DFT results

According to r²SCAN+SOC, gamma′-Ni3Al (Pm-3m) (+2.4% biaxial strain in the (110) plane) has a DOS within ~0.2 eV of EF of 0.610 states/eV per atom, a largest local magnetic moment (spin contribution) of 0.337 μ_B and a largest magnitude of the atomic orbital moment μL of 0.021 μ_B. As measured, unstrained Ni3Al (cubic Cu3Au type (L1_2), Pm-3m) has an ordered moment of 0.075 μB (for Ni, magnetisation). According to PBEsol, Ru4NiPdAl4 (Amm2) (-1.5% uniaxial strain along [001], other dimensions held) has a DOS within ~0.2 eV of EF of 1.060 states/eV per atom, a ΔE vs. the undeformed cell of 2.513 meV per atom and an applied uniaxial stress (σ > 0 for tension) of -4.303 GPa. At the PBEsol level, ordered CdS0.75Te0.25 (No. 160) shows a formation enthalpy of -0.5 eV atom⁻¹. According to TASK, HfTiCo2W2 (No. 44) has a DOS within ~0.2 eV of EF of 1.052 states/eV per atom. At the HSE06 level, CaSiAs2 (No. 122) shows a computed band-gap energy of 1.6 eV. At the LDA level, NiB (P63/mmc) shows a DOS within ~0.2 eV of EF of 0.596 states/eV per atom and a mean Fermi speed of 3.619 10⁵ m/s. At the PET-OMat-S (machine-learned potential) level, InZn2 (No. 139) shows a second-order elastic constant C11 of 60.67 GPa, a second-order elastic constant C12 of 35.33 GPa, a second-order elastic constant C13 of 31.39 GPa, a second-order elastic constant C33 of 76.97 GPa and a second-order elastic constant C44 of -3.86 GPa. According to SCAN+rVV10, Ta5Rh (No. 123) (under biaxial strain of +2% in the (001) plane, other dimensions fixed) has a computed band-gap energy of 0.0 eV.